Simulation summary

[PET-OMat-S (machine-learned potential)] cotunnite-type TiO₂ (Pnma): mean atomic volume = 9 Å³/atom [experimental value: TiO2 (P42/mnm): volume 10.39 Å³/atom (diffraction)]
[DFT-LDA] alpha-Zr (P6₃/mmc) (remark: without LO-TO splitting): highest phonon wavenumber at q = 0 (without LO–TO splitting) = 169 1/cm
[SevenNet-0 (machine-learned potential)] AgHg₂F₃ (P3̄m1): mean atomic volume = 16 Å³/atom
[GGA-PBE] FeB (Pnma), -1.5% uniaxial strain along [100]: magnetization M = 0.5 μB per atom [experimental value: unstrained FeB (FeB type, Pnma): saturation moment per atom 0.56 μB (bulk magnetic measurements)]
[GGA-PBE] MnHfSr₂O₆ (P4/mmm) (remark: not the ground state): mass density = 6.515 g cm⁻³, mean nearest-neighbour distance = 2.113 angstrom, unit cell dimension a = 4.037 angstrom, cell parameter along the c axis = 7.891 angstrom, average Mn-site bond length (6 nearest neighbors) = 1.966 angstrom
[PET-OMAD-S (machine-learned potential)] Sn₂CuAg₅ (Pmm2), (100) in-plane biaxial strain of -1%: mean atomic volume = 17 Å³/atom
[r2SCAN meta-GGA] ordered InAs₀.₅Sb₀.₅ (P4̄m2): lowest zone-center optical phonon frequency (negative if imaginary) = 36.56 1/cm
[GGA-PBEsol] NiPdGe₂ (P2₁/m): shortest Ni–X distance (X in the first shell) = 2.327 angstrom, distance from Ni to its farthest first-shell neighbor = 2.887 angstrom
[Stillinger-Weber (force field)] ordered Cd₀.₈Hg₀.₂S (P3m1): mean atomic volume = 25 Å³/atom
[PET-OMat-S (machine-learned potential)] NiHf₃Si₄ (Pm): mean atomic volume = 16 Å³/atom
[PBE+D3(BJ)] CaAs₂O₆ (P3̄1m): effective mass of electrons = 0.46 m_0
[DFT-LDA] CuCsS₂ (Cmcm): effective mass of electrons = 0.95 m_0
[GGA-PBEsol] CaNi2Ge2 (I4/mmm): near-Fermi-level density of states (DOS, window half-width ≈ 0.2 eV) = 0.615 states/eV per atom
[rev-vdW-DF2] ZrBr₄ (P2/c), (001) plane strained biaxially by +3%, remaining dimensions unchanged (remark: doubtful): effective mass of electrons = 2.93 m_0
[vdW-DF-cx] AlTlIn₂Sb₄ (P4̄m2): mean atomic volume = 35 Å³/atom
[DFT-LDA] Ru₃PdSi₄ (Amm2) (remark: doubtful: it includes the strain energy of another functional's geometry): formation energy from the elements = -0.5 eV atom⁻¹
[GGA-PBEsol] cubic HfSrO₃ (Pm3̄m) (remark: without LO-TO splitting): highest phonon wavenumber at q = 0 (without LO–TO splitting) = 597 1/cm
[MACE-MPA-0 (machine-learned potential)] ZrSiC2 (P3m1) (remark: without LO-TO splitting): highest phonon wavenumber at q = 0 (without LO–TO splitting) = 701 1/cm
[GGA-PBEsol] Nb₂PbBaO₆ (Fm3̄m): mean atomic volume = 13 Å³/atom
[r2SCAN meta-GGA] monoclinic LaTaO4 (P21/c), +1% uniaxial strain along [010], other dimensions held: calculated VBM–CBM gap = 3.9 eV
[MS2] Pb3SSeTe (P3m1): formation energy from the elements = -0.5 eV atom⁻¹
[r2SCAN meta-GGA] ordered Hf₁.₅Ti₁.₅N₂ (R32), at p = 8 GPa: unit cell dimension a = 5.329 angstrom, cell parameter along the c axis = 14.77 angstrom, mass density = 10.09 g cm⁻³, mean nearest-neighbour distance = 2.126 angstrom, shortest Hf–X distance (X in the first shell) = 2.162 angstrom, distance from Hf to its farthest first-shell neighbor = 2.223 angstrom
[GGA-PBEsol] La5Sn3 (P63/mcm), +1% biaxial strain in the (10-10) plane: mean atomic volume = 33 Å³/atom
[MACE-MPA-0 (machine-learned potential)] Ga2AlPAs2 (P3m1), +1.2% uniaxial strain along [0001]: mean atomic volume = 23 Å³/atom
[r²SCAN+D3(BJ)] In2PAs (P-4m2): K0 = 66 GPa
[GGA-PBEsol] ordered HfNCl₀.₇₅Br₀.₂₅, two-dimensional crystal: mean nearest-neighbour distance = 2.281 angstrom, thickness excluding van der Waals radii = 5.713 angstrom, unit cell dimension a = 6.961 angstrom, b-axis length = 8.228 angstrom, average Hf-site bond length (4 nearest neighbors) = 2.120 angstrom
[r2SCAN meta-GGA] ordered W₀.₅Mo₀.₅Se₀.₂₅Te₁.₇₅ (Pm), +6.75% shear deformation between [010] and [001]: near-Fermi-level density of states (DOS, window half-width ≈ 0.4 eV) = 0.250 states/eV per atom
[GGA-PBEsol] TaScO₄ (P4̄m2), at p = 4.5 GPa: calculated minimum direct band gap = 2.934 eV
[GGA-PBEsol] NiRu₃Si₈ (R3̄m), in the unit cell of Co₃NiSi₈: mean nearest-neighbour distance = 2.283 angstrom, average Ru-site bond length (8 nearest neighbors) = 2.323 angstrom
[GGA-PBEsol] ZrHfN (Cmmm): unit cell dimension a = 7.482 angstrom, b-axis length = 7.602 angstrom, cell parameter along the c axis = 3.249 angstrom, mass density = 10.20 g cm⁻³, mean nearest-neighbour distance = 2.227 angstrom, shortest Zr–X distance (X in the first shell) = 2.246 angstrom
[GGA-PBEsol] SrCaCd4P4 (C2/m): K0 = 62 GPa
[PET-OMAD-S (machine-learned potential)] SbIn2Bi3 (P-6m2): mean atomic volume = 31 Å³/atom